DFT results

We ran GGA-PBE on Ag5NiSn2 [Pmm2] and found that its volume is 18.3 Å³ per atom.

We ran GGA-PBE on WTiN$_{2}$ [#156] and found that its volume is 12.0 Å³ per atom.

We ran GGA-PBEsol on RuNb [#65] and found that its volume is 15.4 Å³ per atom. Measurements on RuNb (P4/mmm) find a volume of 15.88 Å³/atom (diffraction).

When Co3PtGeSi3 [R3] (+0.75% biaxial strain in the (11-20) plane) is calculated with GGA-PBE, the volume is 12.3 Å³ per atom.

When AlHf$_{4}$N$_{3}$ [#194] is calculated with GGA-PBE, the volume is 13.6 Å³ per atom.

When NiZnO$_{2}$ [#166] is calculated with GGA-PBEsol, the volume is 9.3 Å³ per atom.

We ran GGA-PBEsol on tin disulfide [#227] and found that its volume is 23.0 Å³ per atom.

We ran Tersoff (force field) on silica [#182] ((0001) plane strained biaxially by +2.4%) and found that its volume is 17.0 Å³ per atom. Measurements on unstrained SiO2 (P3121) find a volume of 12.58 Å³/atom (diffraction).

When LiNbSe3 [R-3c] is calculated with MACE-MPA-0 (machine-learned potential), the volume is 23.3 Å³ per atom.

We ran PET-OMAD-S+D3(BJ) (machine-learned potential) on HgCdCl$_{2}$Br$_{2}$ [#11] (P21/m ordering, 67% unlike pairs) and found that its volume is 25.6 Å³ per atom.

When lead diselenite [#14] is calculated with r²SCAN, the volume is 15.9 Å³ per atom. As measured, it has a volume of 15.58 Å³/atom (295 K, diffraction).

We ran DFT-LDA on In$_{3}$LiO$_{2}$ [#166] and found that its volume is 18.8 Å³ per atom.

When ordered Mg$_{0.25}$Cd$_{0.75}$O [#38] is calculated with GGA-PBEsol, the volume is 15.8 Å³ per atom.

We ran GFN1-xTB (tight binding) on Mo$_{3}$ZrS$_{8}$ [#187] (remark: doubtful: it relaxed to a cell whose proportions differ from the given one's by over 8%) and found that its volume is 18.6 Å³ per atom.

When MgCdTe2 [I-42d] is calculated with PET-OMat-S (machine-learned potential), the volume is 35.4 Å³ per atom.

When NiTiZr$_{2}$Si$_{4}$ [#6] (uniaxially strained by -3% along [010]) is calculated with PET-OMat-S (machine-learned potential), the volume is 15.5 Å³ per atom.

We ran PET-OMat-S (machine-learned potential) on CrMo7N8 [P3m1] and found that its volume is 9.9 Å³ per atom.

We ran rigid-ion Morse (force field) on brookite titanium dioxide ((100) plane strained biaxially by +3%) and found that its volume is 11.2 Å³ per atom. Measurements on unstrained TiO2 (Pbca) find a volume of 10.72 Å³/atom (diffraction).

We ran r²SCAN+rVV10 on tetragonal BiOI [P4/nmm] and found that its volume is 24.5 Å³ per atom. As measured, it has a volume of 24.34 Å³/atom (295 K, diffraction).

When Au$_{2}$Sc [#139] is calculated with r²SCAN, the volume is 18.4 Å³ per atom.

When CuAl$_{2}$ [#139] (uniaxially strained by -2% along [100]) is calculated with GGA-PBEsol, the volume is 14.1 Å³ per atom. In the lab, unstrained CuAl2 (I4/mcm) shows a volume of 14.96 Å³/atom (diffraction).

When Ca$_{4}$Cd$_{4}$As$_{3}$PCl$_{4}$ [#187] ((0001) plane strained biaxially by +0.5%) is calculated with GGA-PBE, the volume is 29.1 Å³ per atom.

We ran MACE-MPA-0 (machine-learned potential) on IrAu [Pm-3m] and found that its volume is 16.3 Å³ per atom.

We ran GGA-PBEsol on Cs2Tl2BrCl5 [I4mm] (-1.2% uniaxial strain along [100]) and found that its volume is 34.5 Å³ per atom.